HfZrN2 (P-6m2, No. 187)
functional: GGA-PBE
energy of formation: -1.68 eV/atom

MgZnTe2 (P-4m2), +0.5% biaxial strain in the (001) plane
functional: GGA-PBEsol
volume: 30.7 Å³/atom

inverse perovskite Sc3AlC
functional: GGA-PBEsol
remark: without LO-TO splitting
top optical phonon: 461 cm-1

L12 AgAu3
functional: GGA-PBEsol
volume: 16.9 Å³/atom

rock-salt ScAs (Fm-3m), at 4 GPa
functional: PW91
volume: 19.8 Å³/atom
experiment: ScAs (Fm-3m) at ambient pressure: volume = 20.39 Å³/atom (diffraction)

CoCuAl3 (P3m1)
functional: MACE-MPA-0 (machine-learned potential)
lowest optical phonon at the zone centre (negative if imaginary): 164.7 cm⁻¹

antifluorite sodium sulphide
functional: PBE0@PBE
calculated smallest direct gap: 4.204 eV

CuPd (Pm-3m), on the lattice of BePd
functional: GGA-PBEsol
electron-phonon coupling constant λ: 0.101
electrons' mean free path at 300 K: 33.33 nm